{"formula": "Cs₅CuAs₂", "sg": "R3̄m", "case": "Ba-for-Cs substitution (14-fold site), sublattice concentration 1/20", "xc": "DD-RSH-CAM", "remark": "doubtful", "calculated largest gap near EF [eV]": 0.694}
{"formula": "chalcopyrite CuAlSe₂", "sg": "I4̄2d", "case": "Cd-for-Cu substitution, sublattice concentration 1/10", "observed": "undoped CuAlSe2 (I-42d): band gap = 2.65 eV", "xc": "LDA", "calculated largest gap near EF [eV]": 0.911, "calculated energy gap between occupied and unoccupied states [eV]": 0.000}
{"formula": "CdVO₃", "sg": "Pnma", "case": "neutral O vacancy (1-fold site), 40-atom supercell", "xc": "r²SCAN0", "calculated largest gap near EF [eV]": 2.584, "calculated energy gap between occupied and unoccupied states [eV]": 2.584, "cell spin magnetic moment [μB]": 8, "max. atomic spin moment ms [μB]": 1.045}
{"formula": "Ge₃Si₂C₃", "sg": "Fmm2", "case": "neutral Ge antisite on the Si site, 64-atom supercell", "xc": "HSEsol", "calculated largest gap near EF [eV]": 0.855, "calculated energy gap between occupied and unoccupied states [eV]": 0.855}
{"formula": "CsK₂Br₃", "sg": "P3̄m1", "case": "neutral Cs antisite on the K site, 24-atom supercell", "xc": "HISS", "calculated largest gap near EF [eV]": 6.023, "calculated energy gap between occupied and unoccupied states [eV]": 6.023}
{"formula": "ordered In₀.₃₇₅Ga₀.₆₂₅As", "sg": "Fmm2", "case": "Sb-for-As substitution (next to 4 Ga), sublattice concentration 1/16", "xc": "HSE06", "calculated largest gap near EF [eV]": 0.735, "calculated energy gap between occupied and unoccupied states [eV]": 0.735}
{"formula": "Ba2ZrTiO6", "sg": "P4mm", "observed": "Ba2ZrTiO6 (alloy, Pm-3m): band gap = 3.3 eV (diffuse reflectance)", "xc": "DD-PBE0", "calculated largest gap near EF [eV]": 4.286, "calculated energy gap between occupied and unoccupied states [eV]": 4.286}
{"formula": "Bi₂O₂Te", "sg": "I4/mmm", "case": "Mg-for-Bi substitution, sublattice concentration 1/10", "xc": "HSE06", "remark": "doubtful: the cell isn't fully relaxed", "calculated largest gap near EF [eV]": 0.330, "calculated energy gap between occupied and unoccupied states [eV]": 0.000}
{"formula": "monoclinic AlNbO₄", "case": "Se-for-Al substitution, sublattice concentration 1/6", "xc": "r²SCANh", "remark": "doubtful: the cell isn't fully relaxed", "calculated largest gap near EF [eV]": 2.129, "calculated energy gap between occupied and unoccupied states [eV]": 2.129, "cell spin magnetic moment [μB]": 1, "max. atomic spin moment ms [μB]": 0.221}
{"formula": "ordered WS₁.₇₅Te₀.₂₅", "sg": "Pm", "case": "Se-for-S substitution (site 7 of 7), sublattice concentration 1/28", "xc": "r²SCAN+D3(BJ)", "calculated largest gap near EF [eV]": 0.883, "calculated energy gap between occupied and unoccupied states [eV]": 0.883}
{"formula": "GdAlO₃ perovskite", "case": "Dy-for-Gd substitution, dopant: Dy, 25%", "observed": "undoped GdAlO3 (Pnma): optical gap = 7.08 eV (host exciton energy)", "xc": "HSE06", "remark": "doubtful", "calculated largest gap near EF [eV]": 6.120}
{"formula": "SrTl₂SnCl₆", "sg": "R3", "xc": "M08-HX", "calculated largest gap near EF [eV]": 5.852, "calculated energy gap between occupied and unoccupied states [eV]": 5.852}
{"formula": "Ga₂Al₅SiP₂Sb₆", "sg": "P1", "case": "distant dopant pair", "xc": "r2SCAN", "calculated largest gap near EF [eV]": 0.408, "calculated energy gap between occupied and unoccupied states [eV]": 0.000}
{"formula": "Sc₂Se₃", "sg": "R3̄", "observed": "Sc2Se3 (Fddd): band gap = 2.13 eV", "xc": "HSE06", "calculated largest gap near EF [eV]": 1.849, "calculated energy gap between occupied and unoccupied states [eV]": 1.849}
{"formula": "SnClBr", "sg": "Pnma", "case": "neutral H interstitial, 24-atom supercell", "xc": "r²SCAN+rVV10", "calculated largest gap near EF [eV]": 2.727, "calculated energy gap between occupied and unoccupied states [eV]": 0.000}
{"formula": "zircon LuVO₄", "case": "Ga-for-vanadium substitution, sublattice concentration 1/6", "observed": "undoped LuVO4 (I41/amd): band gap = 3.8 eV (single crystal)", "xc": "HSE06", "calculated largest gap near EF [eV]": 3.108, "calculated energy gap between occupied and unoccupied states [eV]": 0.000, "cell spin magnetic moment [μB]": 2, "max. atomic spin moment ms [μB]": 0.410}
{"formula": "HgZn₅Se₃Te₃", "sg": "Cm", "case": "neutral Zn vacancy (site 4 of 5), 36-atom supercell", "xc": "r2SCAN", "calculated largest gap near EF [eV]": 0.968, "calculated energy gap between occupied and unoccupied states [eV]": 0.000}
{"formula": "Mg₂SiO₄", "sg": "P3̄m1", "case": "Co-for-Mg substitution (site 2 of 2), sublattice concentration 1/12", "observed": "undoped Mg2SiO4 (forsterite, Pnma): band gap = 8.8 eV", "xc": "HSE06", "calculated largest gap near EF [eV]": 4.943, "calculated energy gap between occupied and unoccupied states [eV]": 4.943, "cell spin magnetic moment [μB]": 3, "max. atomic spin moment ms [μB]": 2.678}
{"formula": "AgNCO", "sg": "P2₁/m", "xc": "HSE06+D3(BJ)", "calculated largest gap near EF [eV]": 3.332, "calculated energy gap between occupied and unoccupied states [eV]": 3.332}
{"formula": "SrB₄O₇", "sg": "Pmn2₁", "case": "H-for-O substitution (site 3 of 4), sublattice concentration 1/28", "observed": "undoped SrB4O7 (orthorhombic Pmn21): optical gap = 10.33 eV (optical absorption edge)", "xc": "DD-r²SCANH", "remark": "doubtful", "calculated largest gap near EF [eV]": 4.689}
{"formula": "ordered Sn₀.₂₅Ge₀.₂₅Si₀.₅O₂", "sg": "P4̄", "case": "neutral O vacancy (next to 1 Si), 24-atom supercell", "xc": "HISS", "calculated largest gap near EF [eV]": 5.987, "calculated energy gap between occupied and unoccupied states [eV]": 5.987}
{"formula": "Si", "sg": "P222₁", "case": "neutral monovacancy (site 5 of 7), 72-atom supercell", "observed": "undoped Si (Fd-3m): band gap = 1.11 eV (300 K)", "xc": "r²SCAN+rVV10", "calculated largest gap near EF [eV]": 0.579, "calculated energy gap between occupied and unoccupied states [eV]": 0.579}
{"formula": "La₃MoO₆", "sg": "R3̄", "case": "neutral Mo vacancy (site 1 of 2), 40-atom supercell", "xc": "AM05", "remark": "not the ground state; doubtful", "calculated largest gap near EF [eV]": 2.156}
{"formula": "ordered InP₀.₄As₀.₄Sb₀.₂", "sg": "Cm", "case": "Mg-for-In substitution (next to 2 As and 2 P), sublattice concentration 1/15", "xc": "HSE06", "calculated largest gap near EF [eV]": 0.408, "calculated energy gap between occupied and unoccupied states [eV]": 0.000}
{"formula": "Pb2HfTiO6", "sg": "P-1", "xc": "CAM-B3LYP", "calculated largest gap near EF [eV]": 7.080, "calculated energy gap between occupied and unoccupied states [eV]": 7.080}
{"formula": "ScSi₂TaO₈", "sg": "I4̄", "case": "neutral O vacancy (site 2 of 2), 24-atom supercell", "xc": "HSE06", "calculated largest gap near EF [eV]": 2.836, "calculated energy gap between occupied and unoccupied states [eV]": 2.836}
{"formula": "Ni₂GeO₄", "sg": "I4₁/amd", "case": "Fe-for-Ni substitution, sublattice concentration 1/8", "xc": "HSE06", "remark": "doubtful", "calculated largest gap near EF [eV]": 1.938}
{"formula": "Mg6MnO8", "sg": "Fm-3m", "case": "neutral O vacancy (6-fold site), 30-atom cell", "xc": "DD-RSH-CAM", "calculated largest gap near EF [eV]": 3.022, "calculated energy gap between occupied and unoccupied states [eV]": 1.635, "cell spin magnetic moment [μB]": 6, "max. atomic spin moment ms [μB]": 3.019}
{"formula": "ordered Rb₀.₅K₁.₅CuAs", "sg": "Pm", "case": "neutral Rb vacancy, 32-atom supercell", "xc": "PBEsol", "calculated largest gap near EF [eV]": 1.012, "calculated energy gap between occupied and unoccupied states [eV]": 0.000}
{"formula": "CdSnCl₆", "sg": "R3̄", "case": "neutral Cd self-interstitial, 32-atom supercell", "xc": "HSE06", "remark": "doubtful", "calculated largest gap near EF [eV]": 1.708}
{"formula": "Cs2Mn3Te4", "sg": "Ibam", "case": "neutral Mn vacancy (site 2 of 2), 36-atom cell", "xc": "HSE06", "remark": "not the ground state; doubtful: the k-mesh, or the interpolation on it, may be too coarse", "calculated largest gap near EF [eV]": 1.741}
{"formula": "Hf3TiS3Se5", "case": "N substituting for Se (site 1 of 5) in a sheet, 1 in 15", "xc": "vdW-DF-cx", "calculated largest gap near EF [eV]": 0.550, "calculated energy gap between occupied and unoccupied states [eV]": 0.000}